{"compound": "CdHgSTe", "space_group": "P3m1", "system": "under +0.8% of biaxial strain in the (0001) plane (on the ordered crystal's own axes)", "method": "GGA-PBEsol", "unit-cell edge length a [angstrom]": 4.408, "lattice constant c [angstrom]": 7.125}
{"compound": "rhombohedral ordered AlAs₀.₅Sb₀.₅", "space_group": "#160", "method": "PET-OMAD-S (machine-learned potential)", "elastic constant C44 [GPa]": 28.31}
{"compound": "Janus SnSSe", "space_group": "P3m1", "system": "sheet, 1 layer", "experimental value": "SnSSe (alloy, P-3m1): band gap 1.59 eV (nanostructure, diffuse reflectance)", "method": "HSE06@PBE", "computed Eg [eV]": 1.59}
{"compound": "monoclinic ZrHf₃Se₅Te₃", "space_group": "#6", "system": "V_{Te}⁰ (site 2 of 3), 24-atom cell, from the pure elements", "method": "PBE+D3(BJ)", "defect formation energy [eV]": 3.14}
{"compound": "cubic technetium", "space_group": "#225", "method": "DFT-LDA", "near-Fermi-level density of states (DOS, window half-width ≈ 0.2 eV) [states/eV per atom]": 1.121, "mean magnitude of the group velocity on the Fermi surface [10⁵ m/s]": 6.737}
{"compound": "In3AlGa2N6", "space_group": "P31m", "method": "PET-OMat-S (machine-learned potential)", "bulk modulus B0 [GPa]": 139}
{"compound": "aluminum arsenide", "system": "(110)-oriented surface, 18.2 Å film", "experimental value": "bulk AlAs (F-43m): smallest direct gap 3.02 eV (298 K, at zone centre)", "method": "PBE+D3", "computed minimum direct band gap [eV]": 1.553}
{"compound": "trigonal zirconium(IV) sulfide", "space_group": "#164", "system": "nanosheet, 3 layers", "method": "DFT-LDA", "energy of cleavage [J/m2]": 0.22}